Calculated properties

B2 YZn; PBE; volume: 22.9 Å³ per atom; vs experiment: volume = 22.90 Å³/atom (diffraction)
rhombohedral Al$_4$C$_3$ [R-3m], (11-20) slab, 8.3 Å film; BLYP; CBM depth below vacuum: 3.28 eV
HfSnSe$_2$S$_2$ [P1]; MACE-MPA-0 (machine-learned potential); bulk modulus B$_0$: 49 GPa
GeSb$_2$Te$_4$ [R-3m], bismuth on the germanium site, 1 in 4; r2SCAN; density of states N(E) averaged over approximately E$_F$ ± 0.4 eV: 0.428 states/eV per atom